First-principles data

ordered NaBa0.5Sr0.5BO3 (Cm), +2% biaxial strain in the (100) plane by PET-OMAD-S (machine-learned potential) -> E_strain 3.841 meV/atom, mean in-plane normal stress in the tension-positive convention 2.388 GPa
B2Al3N4P (I-4m2) by HSE12s -> calculated electronic band gap 2.14 eV
ordered In0.2Al0.8P0.8As0.2 (I-4) by PBEsol+D3(BJ) -> calculated smallest valence-to-conduction band gap at the same k-point 1.930 eV
rock salt SrO (Fm-3m) by HSE06 -> volume 17.2 Å³ per atom [lab value: volume 14.99 Å³/atom (diffraction)]
MgHf4TiNi6 (Imm2) by r2SCAN -> volume 15.1 Å³ per atom
RbSrCl3 (R-3) by HSE06 -> formation energy from the elements -2.41 eV atom⁻¹
Mn2NiGaN (P4/mmm) by HSE06 -> calculated electronic band gap 0.00 eV
alpha-MnSO4 by LDA+U -> maximum spin magnetic moment on a single atom 4.644 Bohr magnetons [lab value: ordered moment 4.8 μB (for Mn, 4.2 K, neutron powder diffraction)]
In3PAsSb (Pm) by SOGGA (remark: doubtful) -> extinction coefficient k at 589 nm 1.552
ordered La2GeS0.5Se0.5 (Imma), Imma order with 62% unlike pairs by PBEsol -> GH 34.60 GPa, E_Hill 88.77 GPa, highest zone-center phonon frequency of the computed cell 211.2 cm⁻¹, energy relative to the ordered P2/m structure -17.88 meV/atom, νH 0.283, isotropic aggregate VP 4.336 km/s
ordered In0.6Al0.4P0.6As0.4 (R3m), at 1 GPa by r2SCAN -> lattice parameter a 4.087 Å, unit-cell edge length c 50.24 Å, density ρ 4.395 g/cm3, average nearest-neighbor distance 2.472 Å, shortest center-to-vertex distance in the P coordination polyhedron 2.347 Å, maximum first-shell P–neighbour separation r_max 2.558 Å
ZnGaSnBi3 (Imm2) by r2SCAN -> density ρ 7.184 g/cm3, average nearest-neighbor distance 2.770 Å, lattice parameter a 4.586 Å, cell parameter along the b axis 4.615 Å, unit-cell edge length c 19.24 Å, mean Bi-site bond distance (CN = 4) 2.807 Å
ScIn3S6 (R32), R32 order with 38% unlike pairs by PET-MAD-S 1.6 (machine-learned potential) -> volume 22.0 Å³ per atom
ordered Mg0.5Cd0.5S (P4/mmm), on the lattice of MgCdSe2 by HSE06 -> calculated smallest valence-to-conduction band gap at the same k-point 1.957 eV, GH 25.57 GPa, E_Hill 63.82 GPa, single-crystal elastic constant C11 87.41 GPa, single-crystal elastic constant C12 5.68 GPa, single-crystal elastic constant C13 33.58 GPa
C10H8Cl2F2N2Pt (P-1), at 0.5 GPa by r2SCAN+D3(BJ) (remark: doubtful) -> directionally averaged hole effective mass (harmonic mean) 9.333 m_e
CaLi2Ga (Fm-3m) by TM -> volume 19.1 Å³ per atom
C9H7N3OS (P-1) by r2SCAN+D3(BJ) (remark: doubtful) -> electron band mass 6.40 m_e
AuInO2 (P6_3/mmc), on the lattice of AuBiO2 by optB88-vdW -> density of electronic states g(E) within roughly 0.2 eV on either side of the Fermi level 0.378 states/eV per atom
beta-SrSi2 by LAK -> calculated electronic band gap 0.00 eV [lab value: SrSi2 (SrSi2 type, P4332): band gap 0.04 eV (thermal gap from carrier density at 180-300 K, Hall carrier density)]
MgSe (R-3m) by HSE06+D3 -> electron band mass 0.25 m_e
Nb8Pd (Fmmm) by GFN1-xTB (tight binding) (remark: without LO-TO splitting) -> highest Γ-point phonon frequency 168 cm⁻¹
RhC6N6H3 (P-31m), on the lattice of CoC6N6H3 by HSE06 -> calculated electronic band gap 7.47 eV
CoCN2 (P6_3/mmc) by PBEsol+DMFT -> largest paramagnetic-state d-shell local moment at long times 0.288 Bohr magnetons, largest instantaneous d-shell magnetic moment 1.327 Bohr magnetons, quasi-particle mass in units of the bare band mass 1.589
AgFeS2 (P6_3/mmc) by PBEsol -> density ρ 5.744 g/cm3, average nearest-neighbor distance 2.268 Å, lattice parameter a 3.264 Å, unit-cell edge length c 14.28 Å, mean Fe-site bond distance (CN = 6) 2.234 Å [lab value: AgFeS2 (lenaite, tetragonal, I-42d): density 4.63 g/cm³ (from X-ray cell)]